Within HISS, a (010)-oriented F8 Mg1 Y2 surface (space group C2/m, no. 12) (10.5 Å thick) is found to have a calculated band gap Eg of 9.27 eV.
Within HSE, In3Ag5 (space group Amm2) is found to have a calculated band gap Eg of 0.00 eV.
Within HISS, a thin (001)-oriented layer of Cu1 Hf1 Si4 Zr1 (roughly 7 angstroms thick, using the ordered phase's crystallographic axes, outermost copper atoms replaced by zinc) is found to have a calculated band gap Eg of 0.00 eV.
Experimentally, bulk Sn4 Sr1 (Cmcm) has a band gap of 0 eV (a metal, no gap). Within HSE, a (110)-oriented Sn4 Sr1 surface (space group Cmcm, no. 63) (18.3 Å thick) is found to have a calculated band gap Eg of 0.00 eV.